[EAM (force field)] L12 Pt3Ni (space group Pm-3m): G_H = 74.23 GPa, Young's modulus E in the Hill approximation = 203.7 GPa, elastic stiffness c11 = 332.8 GPa, elastic stiffness c12 = 231.6 GPa, elastic stiffness c44 = 95.95 GPa, polycrystalline Poisson's ratio ν (Hill average) = 0.372
[LDA] cassiterite (tin dioxide): G_H = 91.58 GPa, Young's modulus E in the Hill approximation = 239.4 GPa, elastic stiffness c11 = 246.8 GPa, elastic stiffness c12 = 180.1 GPa, elastic stiffness c13 = 154.8 GPa, elastic stiffness c33 = 428.4 GPa; vs experimental value: shear modulus = 98 GPa (polycrystal, ultrasonic), Young's modulus = 230 GPa (typical, dense ceramic), C11 = 261.7 GPa (single crystal), C12 = 177.2 GPa (single crystal), C13 = 155.5 GPa (single crystal), C33 = 449 GPa (single crystal, ultrasonic pulse superposition)
[MACE-MPA-0 (machine-learned potential)] trigonal ScGaAlN3 (space group P3m1): G_H = 113.2 GPa, Young's modulus E in the Hill approximation = 290.9 GPa, elastic stiffness c11 = 428.3 GPa, elastic stiffness c12 = 150.0 GPa, elastic stiffness c13 = 100.7 GPa, elastic stiffness c33 = 466.8 GPa
[SevenNet-0 (machine-learned potential)] orthorhombic SnSrRu2O6 (space group Imm2): G_H = 39.45 GPa, Young's modulus E in the Hill approximation = 106.5 GPa, polycrystalline Poisson's ratio ν (Hill average) = 0.350, polycrystalline longitudinal elastic wave velocity v_l = 5.077 km s⁻¹, aggregate shear-wave velocity V_S = 2.438 km s⁻¹, Θ_D (elastic) = 350.5 K
[LDA] SnS (space group Pnma): G_H = 26.35 GPa, Young's modulus E in the Hill approximation = 65.54 GPa, polycrystalline Poisson's ratio ν (Hill average) = 0.244, polycrystalline longitudinal elastic wave velocity v_l = 3.783 km s⁻¹, aggregate shear-wave velocity V_S = 2.202 km s⁻¹; vs experimental value: shear modulus = 14.5 GPa (ultrasonic pulse echo), Young's modulus = 39.6 GPa (ultrasonic pulse echo), Poisson's ratio = 0.251 (polycrystal, 97% dense, ultrasonic longitudinal and transverse speeds), longitudinal speed of sound = 3715 m/s, or 3.715 km/s (ultrasonic pulse echo), transverse speed of sound = 1701 m/s (ultrasonic pulse echo)
[MACE-MPA-0 (machine-learned potential)] NbN (space group Fm-3m): G_H = 63.73 GPa, Young's modulus E in the Hill approximation = 179.8 GPa, elastic stiffness c11 = 635.3 GPa, elastic stiffness c12 = 184.8 GPa, elastic stiffness c44 = 17.09 GPa; vs experimental value: shear modulus = 165 GPa (Voigt average of elastic constants measured by neutron scattering), Young's modulus = 360 GPa (cubic, 298 K), C11 = 608 GPa (295 K, neutron scattering), C12 = 134 GPa (295 K, neutron scattering), C44 = 117 GPa (295 K, neutron scattering)
[PET-MAD-S 1.6 (machine-learned potential)] cubic gallium phosphide: G_H = 49.11 GPa, Young's modulus E in the Hill approximation = 121.8 GPa, elastic stiffness c11 = 122.4 GPa, elastic stiffness c12 = 55.64 GPa, elastic stiffness c44 = 63.59 GPa, polycrystalline Poisson's ratio ν (Hill average) = 0.240; vs experimental value: shear modulus = 56.5 GPa, Young's modulus = 142 GPa, C11 = 140.5 GPa (quoted from Yogurtcu et al. 1981), C12 = 62 GPa, C44 = 70.3 GPa (298 K), Poisson's ratio = 0.31 (single crystal)
[PBE] Ge5Sn7 (space group P3m1) (remark: doubtful): G_H = 24.82 GPa, Young's modulus E in the Hill approximation = 62.38 GPa, elastic stiffness c11 = 75.96 GPa, elastic stiffness c12 = 29.78 GPa, polycrystalline Poisson's ratio ν (Hill average) = 0.257, calculated Vickers hardness (empirical relation) = 3.747 GPa
[MACE-MPA-0 (machine-learned potential)] cubic CoPd3 (space group Pm-3m): G_H = 69.85 GPa, Young's modulus E in the Hill approximation = 182.6 GPa, elastic stiffness c11 = 211.1 GPa, elastic stiffness c12 = 131.1 GPa, elastic stiffness c44 = 101.5 GPa, polycrystalline Poisson's ratio ν (Hill average) = 0.307
[GFN1-xTB (tight binding)] cubic ordered Si0.375Ge0.625 (space group P-43m): G_H = 37.45 GPa, Young's modulus E in the Hill approximation = 96.15 GPa, elastic stiffness c11 = 110.9 GPa, elastic stiffness c12 = 55.74 GPa, elastic stiffness c44 = 45.97 GPa, polycrystalline Poisson's ratio ν (Hill average) = 0.284
[MACE-MPA-0 (machine-learned potential)] tetragonal AlGa2N2As (space group I-4m2) (remark: doubtful: it relaxed to a cell whose proportions differ from the given one's by over 8%): G_H = 35.58 GPa, Young's modulus E in the Hill approximation = 92.35 GPa, elastic stiffness c11 = 131.2 GPa, elastic stiffness c12 = 34.73 GPa, elastic stiffness c13 = 59.80 GPa, elastic stiffness c33 = 113.8 GPa
[PBE] cubic Pd2AgAu (space group Fm-3m): G_H = 26.66 GPa, Young's modulus E in the Hill approximation = 75.14 GPa, elastic stiffness c11 = 139.1 GPa, elastic stiffness c12 = 137.7 GPa, elastic stiffness c44 = 85.54 GPa, polycrystalline Poisson's ratio ν (Hill average) = 0.409
[EAM (force field)] 2H-gold: G_H = 29.36 GPa, Young's modulus E in the Hill approximation = 83.24 GPa, structural energy difference ΔE relative to the fcc phase = 9.54 meV per atom, polycrystalline Poisson's ratio ν (Hill average) = 0.418, polycrystalline longitudinal elastic wave velocity v_l = 3.270 km s⁻¹, aggregate shear-wave velocity V_S = 1.229 km s⁻¹; vs experimental value: Au (Fm-3m): Young's modulus = 78 GPa (isotropic), Poisson's ratio = 0.42, longitudinal speed of sound = 3.291 km/s (298 K, quasi-isotropic); Au (fcc, Fm-3m): shear modulus = 28 GPa (293 K); Au (phase not stated): transverse speed of sound = 1.2 km/s (293 K, isotropic solid)
[PBEsol] AgCuSc2S4 (space group I-4): G_H = 9.43 GPa, Young's modulus E in the Hill approximation = 27.11 GPa, elastic stiffness c11 = 78.27 GPa, elastic stiffness c12 = 62.85 GPa, elastic stiffness c13 = 69.92 GPa
[MACE-MPA-0+D3(BJ) (machine-learned potential)] Ba2PbSnO6 (space group Fm-3m): G_H = 70.92 GPa, Young's modulus E in the Hill approximation = 179.8 GPa, elastic stiffness c11 = 242.9 GPa, elastic stiffness c12 = 72.30 GPa, elastic stiffness c44 = 62.68 GPa, polycrystalline Poisson's ratio ν (Hill average) = 0.268
[PET-OMAD-S (machine-learned potential)] CuInTe2 (space group P4/mmm): G_H = 23.53 GPa, Young's modulus E in the Hill approximation = 62.48 GPa, E − E(P3m1) = 146.2 meV per atom; vs experimental value: CuInTe2 (chalcopyrite, I-42d): Young's modulus = 64 GPa (ultrasound)
[PBE] cubic perovskite cesium copper trichloride (remark: doubtful): G_H = 18.08 GPa, Young's modulus E in the Hill approximation = 45.90 GPa, elastic stiffness c11 = 50.56 GPa, elastic stiffness c12 = 24.45 GPa, elastic stiffness c44 = 22.49 GPa, polycrystalline Poisson's ratio ν (Hill average) = 0.269
[PET-OMAD-S (machine-learned potential)] monoclinic Sn2GeSi3N8 (space group Pm): G_H = 66.76 GPa, Young's modulus E in the Hill approximation = 176.3 GPa, polycrystalline Poisson's ratio ν (Hill average) = 0.321, calculated Vickers hardness (empirical relation) = 10.08 GPa, polycrystalline longitudinal elastic wave velocity v_l = 7.290 km s⁻¹, aggregate shear-wave velocity V_S = 3.747 km s⁻¹
[PET-MAD-S 1.6 (machine-learned potential)] tetragonal HfTi2NbN4 (space group P4mm): G_H = 115.8 GPa, Young's modulus E in the Hill approximation = 298.1 GPa, elastic stiffness c11 = 407.5 GPa, elastic stiffness c12 = 220.3 GPa, elastic stiffness c13 = 101.8 GPa, elastic stiffness c33 = 445.0 GPa
[LDA] rhombohedral ZnCl2 (zinc chloride) (space group R-3m): G_H = 16.34 GPa, Young's modulus E in the Hill approximation = 42.28 GPa, elastic stiffness c11 = 92.92 GPa, elastic stiffness c12 = 31.56 GPa, elastic stiffness c13 = 14.32 GPa
[PET-MAD-S 1.6 (machine-learned potential)] rhombohedral NaTlF4 (space group R-3m): G_H = 24.32 GPa, Young's modulus E in the Hill approximation = 64.82 GPa, elastic stiffness c11 = 111.1 GPa, elastic stiffness c12 = 61.10 GPa, elastic stiffness c13 = 44.89 GPa, elastic stiffness c33 = 75.45 GPa
[PET-MAD-S 1.6 (machine-learned potential)] monoclinic Ga4AlAsSb4 (space group Cm): G_H = 31.48 GPa, Young's modulus E in the Hill approximation = 78.52 GPa
[MACE-MPA-0+D3(BJ) (machine-learned potential)] monoclinic GdGa3O6 (space group Cm): G_H = 42.46 GPa, Young's modulus E in the Hill approximation = 114.7 GPa
[PET-OMat-S (machine-learned potential)] monoclinic CdCo4O5 (space group Cm): G_H = 28.14 GPa, Young's modulus E in the Hill approximation = 78.18 GPa
[PBE+D3(BJ)] CdI2-type hafnium diselenide: G_H = 27.25 GPa, Young's modulus E in the Hill approximation = 65.66 GPa, elastic stiffness c11 = 121.4 GPa, elastic stiffness c12 = 23.86 GPa, elastic stiffness c13 = 8.99 GPa
[PET-OMAD-S (machine-learned potential)] tetragonal AgCuAl4 (space group P4/mmm): G_H = 34.02 GPa, Young's modulus E in the Hill approximation = 89.98 GPa, elastic stiffness c11 = 163.3 GPa, elastic stiffness c12 = 24.75 GPa, elastic stiffness c13 = 70.71 GPa, elastic stiffness c33 = 103.0 GPa
[PBEsol] cubic WRuSi (space group F-43m): G_H = 85.65 GPa, Young's modulus E in the Hill approximation = 230.0 GPa, elastic stiffness c11 = 324.5 GPa, elastic stiffness c12 = 203.0 GPa, elastic stiffness c44 = 107.8 GPa, polycrystalline Poisson's ratio ν (Hill average) = 0.343
[r2SCAN] trigonal ZnHgSeTe (space group P3m1) (remark: doubtful): G_H = 15.94 GPa, Young's modulus E in the Hill approximation = 43.00 GPa, elastic stiffness c11 = 63.80 GPa, elastic stiffness c12 = 39.08 GPa, elastic stiffness c13 = 32.28 GPa, elastic stiffness c33 = 95.57 GPa
[PET-MAD-S 1.6+D3(BJ) (machine-learned potential)] orthorhombic NbMo2ReS8 (space group Imm2): G_H = 40.55 GPa, Young's modulus E in the Hill approximation = 98.58 GPa
[PET-OMat-S (machine-learned potential)] orthorhombic WMo3Ag2Pt2 (space group Pmm2): G_H = 59.94 GPa, Young's modulus E in the Hill approximation = 165.0 GPa
[PBEsol] wurtzite indium phosphide: G_H = 31.94 GPa, Young's modulus E in the Hill approximation = 82.61 GPa, elastic stiffness c11 = 112.9 GPa, elastic stiffness c12 = 48.91 GPa, elastic stiffness c13 = 36.57 GPa; vs experimental value: InP (F-43m): shear modulus = 34.3 GPa (isotropic average of measured elastic constants); InP (zincblende, F-43m): Young's modulus = 93.8 GPa (isotropic polycrystal average)
[MACE-MPA-0+D3(BJ) (machine-learned potential)] B1 barium selenide: G_H = 24.70 GPa, Young's modulus E in the Hill approximation = 62.34 GPa, elastic stiffness c11 = 96.31 GPa, elastic stiffness c12 = 17.28 GPa, elastic stiffness c44 = 17.87 GPa, polycrystalline Poisson's ratio ν (Hill average) = 0.262